Simulation summary

compound, symmetry, case, theory, remark, result, measured
SrCa(CO3)2, Pmc21, -, DFT (r2SCAN), -, electron polaron mass 3.7 m_e, -
GeOSe, "P21/c, no. 14", absolute temperature 300 K, r²SCAN+rVV10, -, lattice thermal conductivity within one 100 nm grain (a) 0.62 W/(m K); lattice thermal conductivity within one 100 nm grain (b) 2.4 W/(m K); lattice thermal conductivity within one 100 nm grain (c) 3.3 W/(m K), -
AuAg6F12, "P-1, no. 2", 197Au Mössbauer effect, DFT (r2SCAN), -, quadrupole splitting (Au) -3.67 mm/s; field gradient Vzz (Au) -34.6 ×10²¹ V/m²; field gradient's asymmetry (Au) 0.08, -
PtMnCdO6, "P-31c, no. 163", -, DFT (r2SCAN), -, Curie temperature 190 K; mean field temperature 209 K; Curie Weiss temperature 209 K; magnon bandwidth 49 meV, -
NiCo14Cr, "P4/mmm, no. 123", -, r²SCAN + spin-orbit coupling, -, "orbital moments (spins along c, Ni) 0.051 μB", -
AuZr2C, "Cmcm, no. 63", -, DFT (r2SCAN), -, field gradient Vzz (Au) 19.6 ×10²¹ V/m²; field gradient's asymmetry (Au) 0.32; quadrupole coupling size (Au) 260 MHz; highest NQR line (Au) 132 MHz, -
Ga3IrBa2, "P63/mmc, no. 194", -, DFT (r2SCAN), -, field gradient Vzz (Ir) -15.2 ×10²¹ V/m²; field gradient's asymmetry (Ir) 0.00, -
ordered Ge0.1875Si0.8125, "P1, no. 1", -, DFT (r2SCAN), signs depend on the cell's orientation, second-harmonic coefficient (d31) 0.04 pm/V; second-harmonic coefficient (d11) 0.02 pm/V, -
NbBaSbO6, "P-31c, no. 163", Cr on the Nb site, r²SCAN with HSE06 band edges, -, transition level below conduction band (-1/-2) 0.58 eV, -
HgKPS4, "P21/m, no. 11", -, r²SCAN+rVV10, -, field gradient Vzz (Hg) -28.7 ×10²¹ V/m²; field gradient's asymmetry (Hg) 0.68, -
CsCeCuS3, Cmcm, -, GW (G0W0 from r²SCAN), -, calculated least direct gap 1.79 eV; quasiparticle weight at conduction bottom 0.50; calculated band gap with spin-orbit coupling 1.66 eV; calculated least direct gap with spin-orbit coupling 1.71 eV, -
VOCl, Pmmn, -, DFT (LDA), -, volume 14.1 Å³ per atom, volume = 16.44 Å³/atom (diffraction)
GaZn3Ir4, "I4/mmm, no. 139", -, DFT (r2SCAN), -, field gradient Vzz (Ir) 2.08 ×10²¹ V/m²; field gradient's asymmetry (Ir) 0.94; quadrupole coupling size (Ir) 41.0 MHz; highest NQR line (Ir) 23.3 MHz, -
cubic Cu3TaSe4(110) on stannite-type Cu2CdSnTe4(101), -, -, r²SCAN+rVV10 with HSE06 band edges, this method missed its lab check, valence offset (film less substrate) -0.63 eV, -
amorphous As16Te84, -, -, DFT (r2SCAN), -, static dielectric constant 29.731, -
VAgBr4, "C2/c, no. 15", -, r²SCAN+U+rVV10 shifted to the HSE06 gap, -, direct absorption at 589 nm 6.5 per μm, -
GaN covered by amorphous Ba0.9Mg0.1O, -, -, r²SCAN with hybrid band edges, a learned potential made the glass; this method failed a lab check: barrier for electrons, electron barrier 1.264 eV, -
Pa2AcCeO8, "I-4m2, no. 119", -, r²SCAN shifted to the HSE06 gap, -, calculated onset above band gap 0.02 eV; onset of direct absorption at 10 per μm 1.80 eV; direct absorption at 589 nm 19 per μm; efficiency of an ideal solar cell 0.5 μm thick by direct absorption 24.5 %, -
CsPO2S, "P-1, no. 2", absolute temperature 300 K, r²SCAN+rVV10, -, frequency below which heat is carried (90%) 284 cm-1, -
Pt6SrB4, "P-3m1, no. 164", -, DFT (r2SCAN), -, field gradient Vzz (Pt) 26.9 ×10²¹ V/m²; field gradient's asymmetry (Pt) 0.21, -
TaFeRuPt, Pmmm, -, DFT (r2SCAN), -, field gradient Vzz (Pt) 11.3 ×10²¹ V/m²; field gradient's asymmetry (Pt) 0.41, -
Ga2AuCuSe4, "I-42m, no. 121", 197Au Mössbauer effect, DFT (r2SCAN), -, quadrupole splitting (Au) -0.49 mm/s; field gradient Vzz (Au) -4.60 ×10²¹ V/m²; field gradient's asymmetry (Au) 0.00, -
IrMn2, "Pnma, no. 62", -, DFT (r2SCAN), -, energy above hull 14 meV/atom, -
thulium dititanate, "Fd-3m, no. 227", "Mn on the Ti site, under the most favorable growth conditions for the defect", r²SCAN with HSE06 band edges, further charges may be stable, formation energy with Fermi level at valence band top (charge +3) -2.07 eV; formation energy with Fermi level at valence band top (charge +2) -1.35 eV; formation energy with Fermi level at valence band top (charge +1) -0.60 eV; formation energy with Fermi level at valence band top (charge 0) 0.04 eV; formation energy with Fermi level at valence band top (charge -1) 3.12 eV, -
ordered Cs1.5K0.5AuAs, "Pm, no. 6", -, r²SCAN+rVV10, -, field gradient Vzz (Au) -53.6 ×10²¹ V/m²; field gradient's asymmetry (Au) 0.01, -
glassy LaAlO (atomic ratio La:Al:O = 20:20:60), -, "interstitial Cl atom, site mean, εF = ε_VBM, chemical potential taken from the total energy of the Cl2 molecule", hybrid DFT (HSE06), this method failed its lab check; a learned potential made the glass, formation energy (charge 0) 0.95 eV; formation energy (charge -1) 2.01 eV, -
Zn2IrNi9, "P4/mmm, no. 123", -, r²SCAN + spin-orbit coupling, -, "orbital moments (spins along c, Ir) 0.105 μB; orbital moments (spins along a, Ir) 0.132 μB", -
PtPd2V2, "Cmmm, no. 65", -, DFT (r2SCAN), -, field gradient Vzz (Pt) -0.32 ×10²¹ V/m²; field gradient's asymmetry (Pt) 0.27, -
ZnAg2SiO4, "Pc, no. 7", -, DFT (r2SCAN), -, "rms displacement at 298 K (Si, a) 0.093 Å; rms displacement at 298 K (Si, b) 0.096 Å; rms displacement at 298 K (Si, c) 0.091 Å; rms displacement at 298 K (O, a) 0.117 Å; rms displacement at 298 K (O, b) 0.123 Å; rms displacement at 298 K (O, c) 0.113 Å", -
VCrSe3, "R-3, no. 148", -, r²SCAN + spin-orbit coupling, -, "orbital moments (spins along c, Cr) -0.001 μB; orbital moments (spins along c, V) -0.019 μB; orbital moments (spins along c, Se) 0.007 μB; orbital moments (spins along a, Cr) 0.002 μB; orbital moments (spins along a, Se) 0.010 μB", -
WLu2O6, "P212121, no. 19", "antisite W on the Lu sublattice, 4a (0.01, 0.1, 0.47), allowed μi giving the lowest defect ΔHf", r²SCAN with HSE06 band edges, further charges may be stable, formation energy with Fermi level at valence band top (charge +3) -8.86 eV; formation energy with Fermi level at valence band top (charge +2) -5.49 eV; formation energy with Fermi level at valence band top (charge +1) -1.82 eV; formation energy with Fermi level at valence band top (charge 0) 2.09 eV; formation energy with Fermi level at valence band top (charge -1) 6.43 eV; formation energy with Fermi level at valence band top (charge -2) 10.65 eV, -
CrScAs2, "R-3m, no. 166", -, r²SCAN + spin-orbit coupling, -, magnetic anisotropy constant -0.0047 MJ/m³; magnetic anisotropy energy -0.0022 meV per magnetic atom, -